First-principles data

DD-RSH-CAM predicts that tetragonal InCuSiS4 in I-4, no. 82 has a computed band-gap energy of 3.32 eV.
HSE predicts that rhombohedral Cu3HfSeS3 in R3m, no. 160 has a computed band-gap energy of 0.00 eV.
HSE predicts that Rb2NaAgTiSe4 in C222 has a computed band-gap energy of 2.33 eV.
HSE gives trigonal CdNaCsS2 in P3m1, no. 156 a computed band-gap energy of 2.05 eV.
HISS+SOC predicts that cubic CuPtCaSr in F-43m, no. 216 (at the lattice parameters of SrCaPtAu) has a computed band-gap energy of 0.00 eV.
r2SCAN+rVV10 gives monoclinic SnMgLi2Se4 in P2/m, no. 10 (remark: doubtful: the gap is so narrow that the bands may be crossed or inverted) a computed band-gap energy of 0.14 eV. As measured, SnMgLi2Se4 (orthorhombic diamond-like, Pmn21) has a band gap of 2.62 eV (powder, 300 K, UV-vis-NIR diffuse reflectance).
optB88-vdW predicts that trigonal Mo3TiC2Sn2 in P3m1, no. 156 (at the lattice parameters of Nb3TiC2Sn2) has a computed band-gap energy of 0.00 eV.
PBE0 gives rhombohedral ordered Hg0.4Zn0.6S in R3m, no. 160 (uniaxial strain ε = +2% along [11-20]) a computed band-gap energy of 2.20 eV.
rev-vdW-DF2 predicts that AuS in C2/m (-0.75% biaxial strain in the (100) plane) has a computed band-gap energy of 0.39 eV.
r2SCAN+D3(BJ) gives tetragonal InRhZr4 in P4/mmm, no. 123 a computed band-gap energy of 0.00 eV.
HISS+SOC gives tetragonal AgRu2Mo in P4/mmm, no. 123 a computed band-gap energy of 0.00 eV.
HISS predicts that Ti6InGa in P-6m2 has a computed band-gap energy of 0.00 eV.